DFT results

Task: estimate the r2SCAN result for Cd6GaBi (R-3m, no. 166) (remark: doubtful: it includes the strain energy of another functional's geometry).
Answer: E_f 0.13 eV/atom

Task: estimate the PBE result for La2O3 (P-3m1, no. 164) (constrained to the Gd2O3 lattice).
Answer: calculated energy gap 3.70 eV
In experiments on unstrained La2O3 (hexagonal, P-3m1), the band gap is 5.8 eV.

Task: estimate the PBEsol+D3(BJ) result for PbGe7 (Pmm2, no. 25).
Answer: density of states within about 0.4 eV of the Fermi energy 0.124 states/eV per atom

Q: What does PBE+D3(BJ) give for ZnSn3O4 (P4mm, no. 99)?
A: The density is 5.856 g cm⁻³, the mean nearest-neighbour (NN) spacing is 2.157 angstrom, the a-axis length is 3.871 angstrom, the c-axis length is 9.188 angstrom and the ⟨d_NN⟩ (Zn site, 4-fold coordination) is 2.008 angstrom.

Q: What does PBEsol give for LiAlNbP3 (Ama2, no. 40) (remark: doubtful: the average over energy may be far from the value at the Fermi level itself, and can even change the other way)?
A: The density of states within about 0.4 eV of the Fermi energy is 0.326 states/eV per atom.

Q: What does MACE-MPA-0 (machine-learned potential) give for MgGeNBi (P3m1, no. 156)?
A: The lowest optical phonon frequency at Γ (imaginary shown as negative) is 99.57 cm⁻¹.

Q: What does PBE give for NaBiSn2O6 (P4mm)?
A: The lowest optical phonon frequency at Γ (imaginary shown as negative) is -76.93 cm⁻¹, the average high-frequency dielectric constant is 4.755 and the zero-frequency electronic refractive index (directional average) is 2.181.

Q: What does vdW-DF-cx give for MnCl2 (C2/m, no. 12)?
A: The maximum site-projected spin moment is 4.566 μB.

Task: estimate the PBE result for Na7LiB4O10 (P1, no. 1) (-2% isotropic strain within the (001) plane) (remark: doubtful).
Answer: directional harmonic mean hole mass ⟨1/m_h*⟩⁻¹ 6.936 mₑ

Q: What does RPBE give for cubic SrTiO3 (-4.5% isotropic strain within the (111) plane)?
A: The electron effective mass m* is 0.53 mₑ.
As measured, SrTiO3 (Pm-3m) has an electron mass of 1.5 mₑ (a cyclotron mass, at a low temperature, by quantum oscillations, on electron-doped single crystals).

Task: estimate the WC result for NbCo2Ni (P4/mmm, no. 123).
Answer: net magnetization 0.18 μ_B/atom

Task: estimate the rev-vdW-DF2 result for SnGe7S2Se6 (Pm, no. 6).
Answer: mean atomic volume 23.4 A^3/atom

Q: What does r2SCAN give for Tl3AsSe3 (R3m, no. 160) (at 1 gigapascals)?
A: The a-axis length is 9.914 angstrom, the c-axis length is 7.107 angstrom, the density is 7.617 g cm⁻³, the mean nearest-neighbour (NN) spacing is 2.720 angstrom, the minimum first-shell distance around Tl is 3.152 angstrom and the maximum distance from Tl to its first-shell neighbors is 3.958 angstrom.
In experiments on Tl3AsSe3 (R3m) at ambient pressure, a = 9.8, c = 7.08 Å and the density is 7.7 g/cm³.

Task: estimate the PBEsol result for VHf2IrO8 (Imm2, no. 44) (at 10 gigapascals).
Answer: mean atomic volume 10.8 A^3/atom

Q: What does PBE give for Tm2Cr15Co2 (R-3m, no. 166)?
A: The E_f is 0.23 eV/atom.

Q: What does PBE give for ordered Sn0.3Ge0.7 (R3m, no. 160)?
A: The calculated energy gap is 0.00 eV.

Task: estimate the PBEsol result for a 2D slab of Ti2MoReSeS7.
Answer: mean nearest-neighbour (NN) spacing 2.391 angstrom, thickness excluding van der Waals radii 3.278 angstrom, a-axis length 3.207 angstrom, lattice parameter b 11.15 angstrom and ⟨d_NN⟩ (Ti site, 6-fold coordination) 2.409 angstrom

Task: estimate the PBEsol result for BaSrTi2O6 (Amm2) (-0.5% biaxial strain in the (010) plane).
Answer: mean atomic volume 12.2 A^3/atom

Task: estimate the LDA result for YNiC2 (Amm2, no. 38) (-1% isotropic strain within the (001) plane).
Answer: mean atomic volume 11.3 A^3/atom

Q: What does r2SCAN give for HfZrGe2O8 (C222, no. 21) (remark: doubtful)?
A: The directional harmonic mean hole mass ⟨1/m_h*⟩⁻¹ is 4.393 mₑ.

Task: estimate the GFN1-xTB (tight binding) result for In3P2As (Cm, no. 8) (-2% isotropic strain within the (001) plane).
Answer: E_strain 6.683 meV/atom and average in-plane stress (σ_xx + σ_yy)/2 (tensile > 0) -1.973 GPa

Q: What does r2SCAN give for NaNbO3 (R3m, no. 160) (+2.4% isotropic strain within the (0001) plane)?
A: The E_strain is 11.66 meV/atom and the average in-plane stress (σ_xx + σ_yy)/2 (tensile > 0) is 6.199 GPa.

Q: What does PBE give for a 2D slab of ordered PbTe0.5Se0.5?
A: The mean nearest-neighbour (NN) spacing is 2.924 angstrom, the thickness excluding van der Waals radii is 3.113 angstrom, the a-axis length is 4.520 angstrom, the lattice parameter b is 4.599 angstrom and the avg. 1NN shell distance (Pb site) is 3.104 angstrom.

Q: What does PBEsol give for ordered Ge0.25Si0.75O2 (C2/m, no. 12) (+2.4% equibiaxial strain in (001), other strain components zero) (remark: doubtful)?
A: The E_strain is 19.65 meV/atom.

Task: estimate the MACE-MPA-0 (machine-learned potential) result for Ti2PdPtSi4 (Pm) (remark: doubtful: it relaxed to a cell whose proportions differ from the given one's by over 8%).
Answer: E_f -0.50 eV/atom

Task: estimate the SevenNet-0 (machine-learned potential) result for Cu4GeSiO8 (I-4, no. 82) (remark: doubtful: it relaxed to a cell whose proportions differ from the given one's by over 8%).
Answer: elastic stiffness c44 27.69 GPa

Task: estimate the EAM (force field) result for Co2AgAu (P-6m2, no. 187) (under uniaxial strain of +0.75% in the [1-100] direction).
Answer: mean atomic volume 14.2 A^3/atom

Task: estimate the GW (G₀W₀@PBE) result for ordered Mg0.5Cd0.5S (P3m1, no. 156).
Answer: calculated energy gap 3.18 eV

Q: What does PET-OMat-S (machine-learned potential) give for Nb4Zn3Ga6Si3 (Pmm2, no. 25) (remark: without LO-TO splitting)?
A: The highest phonon wavenumber at q = 0 (without LO–TO splitting) is 358 cm⁻¹.

Task: estimate the PBE result for SnHf5N8 (F-43m, no. 216).
Answer: electron effective mass m* 0.37 mₑ

Task: estimate the PBE result for B2 TiPt (Pm-3m) (at 9 GPa).
Answer: calculated energy gap 0.00 eV

Task: estimate the LDA result for Ca3Fe2O6 (I4/mmm).
Answer: spin polarization P close to the Fermi level -35.72 % and maximum site-projected spin moment 2.155 μB